DFT results

rhombohedral lithium chromium oxide Li₈CrO₆ (R3̄) / PBEsol (remark: doubtful) / electronic density of states near the Fermi level (within about 0.4 eV): 0.237 states/eV per atom / spin polarisation in the vicinity of the Fermi level: 100 %
monoclinic ordered W₀.₆Mo₀.₄Si₂ (C2/m), ε_[001] = +1%, uniaxial / vdW-DF-C09 / electronic density of states near the Fermi level (within about 0.4 eV): 0.120 states/eV per atom
WMoN2 (P63/mmc) / LDA / electronic density of states near the Fermi level (within about 0.4 eV): 0.358 states/eV per atom / energy per atom referenced to the P3m1-ordered phase with 12% unlike pairs: -41.83 meV/atom
CuAl2-type CrSb₂ (I4/mcm), ferromagnetic configuration / revTPSS / electronic density of states near the Fermi level (within about 0.4 eV): 0.662 states/eV per atom / spin polarisation in the vicinity of the Fermi level: 20.90 % / largest local magnetic moment (spin contribution): 2.348 μ_B; vs expt.: CrSb2 (orthorhombic marcasite, Pnnm): ordered moment = 1.9 μB (for Cr, neutron diffraction)